{"formula": "orthorhombic ordered NiGe₀.₅Si₀.₅", "sg": "Pmc2₁", "case": "(010) facet, 11.5 Å thick", "xc": "GGA-PBE", "vacuum work function [eV]": 4.4}
{"formula": "cubic CoCuAl", "sg": "F4̄3m", "case": "(110) facet, 5.8 Å thick", "xc": "GGA-PBEsol", "remark": "doubtful", "vacuum work function [eV]": 4.6}
{"formula": "rhombohedral CoCu", "sg": "R3̄m", "case": "(112̄0) facet, 8.6 Å thick", "xc": "AM05", "vacuum work function [eV]": 4.3}
{"formula": "α-ThSi2-type LaSi₂", "sg": "I4₁/amd", "case": "(100) facet, 8.7 Å thick", "xc": "LDA", "vacuum work function [eV]": 3.7}
{"formula": "tetragonal LiFeAs", "sg": "P4/nmm", "case": "(100) facet, 3.8 Å thick", "xc": "revPBE", "vacuum work function [eV]": 3.9}
{"formula": "HfTaSe4", "case": "Cl substituting for Se (next to 1 Hf and 2 Ta) in a sheet, under -3% of biaxial strain in its plane, 6.25% Cl", "xc": "RPBE", "vacuum work function [eV]": 4.6}
{"formula": "monoclinic W₂MoN₃", "sg": "Cm", "case": "(010) facet, 4.3 Å thick", "xc": "r²SCAN+D3(BJ)-ATM", "vacuum work function [eV]": 4.3}
{"formula": "monoclinic WReS₃Te", "sg": "P2₁/m", "case": "2D sheet, 1-layer", "xc": "LDA", "remark": "doubtful", "vacuum work function [eV]": 4.9}
{"formula": "hexagonal InBi", "sg": "P6₃/mmc", "case": "(101̄0) facet, 14.4 Å thick", "xc": "GGA-PBE", "vacuum work function [eV]": 4.2}
{"formula": "rhombohedral C", "sg": "R3̄m", "case": "2D sheet, 2-layer-thick film", "xc": "LAK", "vacuum work function [eV]": 4.2, "lab value": "C (P63/mmc): work function = 4.8 eV (film, 7 layers, Kelvin probe force microscopy in ultra-high vacuum)"}
{"formula": "orthorhombic CrTaO₄", "sg": "Cmmm", "case": "(100) facet, 9.7 Å thick", "xc": "AM05", "vacuum work function [eV]": 4.7}
{"formula": "cubic Ag", "sg": "Fm3̄m", "case": "(110) facet, 4.2 Å thick", "xc": "revPBE", "vacuum work function [eV]": 4.1, "lab value": "work function = 4.5 eV (single crystal, (110) face)"}
{"formula": "NbSnS₄", "case": "Sn-site Al in a sheet, x_Al = 25%", "xc": "GGA-PBEsol", "vacuum work function [eV]": 5.7}
{"formula": "hexagonal MnNbC₂", "sg": "P6₃/mmc", "case": "(101̄0) facet, 9.8 Å thick", "xc": "r²SCAN", "remark": "doubtful", "vacuum work function [eV]": 4.3}
{"formula": "RhPtO4", "sg": "Cmmm", "case": "(010) surface, 9.6 Å film", "xc": "GGA-PBEsol", "vacuum work function [eV]": 6.6}
{"formula": "h-TiAl₂", "case": "(010) facet, 6.1 Å thick", "xc": "r²SCAN", "vacuum work function [eV]": 4.3}